compound, space group, case, functional, result, experiment
NaH4AsO5, P21/m, "Sn substituting for As, 1 in 4", LDA, computed widest band gap in the vicinity of the Fermi level 3.519 eV; computed gap between the highest occupied and lowest unoccupied levels 0.000 eV, -
alpha-cristobalite SiO2, P41212, "C substituting for O, 12.5% C", HSE06+SOC, computed widest band gap in the vicinity of the Fermi level 3.794 eV; computed gap between the highest occupied and lowest unoccupied levels 3.794 eV; net spin magnetic moment per cell 2 μ_B; maximum spin magnetic moment on a single atom 0.858 μ_B; largest magnitude of the atomic orbital moment μ_L 0.000 μ_B, "undoped SiO2 (quartz, P3121): band gap 9.0 eV (approximate)"
reidite (ZrSiO4), I41/a, "Sb substituting for Si, 1 in 8", HSE06, computed widest band gap in the vicinity of the Fermi level 3.105 eV; computed gap between the highest occupied and lowest unoccupied levels 1.198 eV; net spin magnetic moment per cell 1 μ_B, undoped ZrSiO4 (I41/amd): band gap 7.1 eV (estimate from synchrotron-excited luminescence spectra)
HgMg2S6Zn3, "Cm, No. 8", -, r2SCAN, computed widest band gap in the vicinity of the Fermi level 2.165 eV; computed gap between the highest occupied and lowest unoccupied levels 2.165 eV, -